First-principles data

Sr2TiSnO6 (space group I4/m, tetragonal)
functional: SOGGA
calculated bandgap energy: 3.1 eV

AuAg4In (space group P2/m, monoclinic)
functional: HSE03
calculated bandgap energy: 0.0 eV

YInSc2Al2N6 (space group Cm, monoclinic)
functional: optB88-vdW
calculated bandgap energy: 1.2 eV

CoNi2Mn (space group R-3m, rhombohedral)
functional: hybrid DFT (HSE06)
calculated bandgap energy: 0.0 eV

Cs2PtH6 (space group Fm-3m, cubic)
functional: SCAN
calculated bandgap energy: 4.3 eV

half-Heusler ZrRhSb
functional: hybrid DFT (HSE06)
calculated bandgap energy: 1.6 eV

ordered In0.5Ga0.5N (space group P3m1, trigonal), external pressure of 3 GPa
functional: GLLB-SC
calculated bandgap energy: 1.1 eV
lab value: In0.5Ga0.5N (alloy, wurtzite, P63mc): band gap 1.75 eV (film, 295 K, optical absorption)

SiC (space group Imm2, orthorhombic), -1.6% equibiaxial strain in (100)
functional: WC
calculated bandgap energy: 0.6 eV
lab value: unstrained SiC (6H, P63mc): band gap 2.9 eV

Cu2Al3 (space group P-3m1, trigonal)
functional: HISS
calculated bandgap energy: 0.0 eV

CF5NS2 (space group P-1, triclinic), external pressure of 4 GPa
functional: PBE0
calculated bandgap energy: 5.0 eV

InGa5Sb6 (space group P3m1, trigonal), -1% equibiaxial strain in (10-10)
functional: DFT-PBEsol
calculated bandgap energy: 0.0 eV

MoCu2Ag (space group P4/mmm, tetragonal)
functional: HISS+SOC
calculated bandgap energy: 0.0 eV

SrPdCd (space group P-6m2, hexagonal)
functional: DFT (r2SCAN)
calculated bandgap energy: 0.0 eV

BaMg5P4 (space group P-3m1, trigonal), ε = +2.25% along [1-100], all other strain components zero
functional: hybrid DFT (HSE06)
calculated bandgap energy: 1.5 eV

Mg3Ga2O6 (space group R3m, rhombohedral), -1.6% equibiaxial strain in (0001)
functional: DFT-PBEsol
calculated bandgap energy: 2.7 eV

Y2S2Se (space group Immm), on the lattice of Sc2S2Se
functional: DFT (r2SCAN)
calculated bandgap energy: 1.5 eV

TiAsPO6F2 (space group P3m1)
functional: HISS
calculated bandgap energy: 5.0 eV

CsBr2 (space group C2/m, monoclinic)
functional: HLE16
calculated bandgap energy: 2.1 eV

Sn2PtS4Se2 (space group C2/m, monoclinic), -1% equibiaxial strain in (100)
functional: GW (G0W0@HSE06)
calculated bandgap energy: 1.6 eV

Na3H2At (space group I4/mmm, tetragonal), +1% equibiaxial strain in (001)
functional: HISS+SOC
calculated bandgap energy: 4.0 eV

Fr2K2OBrCl (space group I4mm, tetragonal)
functional: TASK
calculated bandgap energy: 3.5 eV

Ag2VPO6 (space group C2/m, monoclinic)
functional: DD-RSH-CAM+SOC
calculated bandgap energy: 4.7 eV

NaCaLaF6 (space group P3, trigonal), (0001) plane strained biaxially by -3%, remaining dimensions unchanged
functional: DD-RSH-CAM
calculated bandgap energy: 13.8 eV

SnMgSe2 (space group P63mc)
functional: DD-PBE0
calculated bandgap energy: 1.6 eV

BaCaGa (space group I4mm, tetragonal)
functional: HISS+SOC
calculated bandgap energy: 0.0 eV

SrPdMg (space group P-6m2, hexagonal), cell parameters taken from SrPdIn
functional: hybrid DFT (HSE06)
calculated bandgap energy: 0.0 eV

Na2LiTaO4 (space group Cm)
functional: DFT (LDA)
calculated bandgap energy: 2.7 eV

ZnCd3STe3 (space group R3m, rhombohedral)
functional: DFT (r2SCAN)
calculated bandgap energy: 0.7 eV

Ta3PtN (space group Pmmm)
functional: DFT-PBEsol
calculated bandgap energy: 0.0 eV

MgCu2SiSeTe3 (space group Cm, monoclinic), +2.25% equibiaxial strain in (001)
functional: HISS
calculated bandgap energy: 2.0 eV

InGaAlN3 (space group P6_3mc, hexagonal)
functional: hybrid DFT (HSE06)
calculated bandgap energy: 2.1 eV

LaScNi2Sn2 (space group P-3m1), at 2 GPa
functional: hybrid DFT (HSE06)
calculated bandgap energy: 0.0 eV